Sn3N4 (space group I-43d)
functional: MACE-MPA-0 (machine-learned potential)
Vickers hardness (empirical model): 5.987 GPa
expt.: Sn3N4 (Fd-3m): Vickers hardness 11 GPa (load 1 N)

boron nitride, (110)-oriented slab, thickness ≈ 9 Å
functional: DFT (LDA)
calculated bandgap energy: 2.1 eV

Al1 N3 Sc1 Y1 (space group P3m1), (11-20)-oriented surface, 9.5 Å thick film
functional: DFT-HSE06
IP: 3.7 eV

bcc molybdenum, (001)-oriented surface, 9.5 Å thick film
functional: DFT (LDA)
vacuum work function: 4.2 eV
expt.: work function 4.5 eV (single crystal, (001) face, thermionic emission)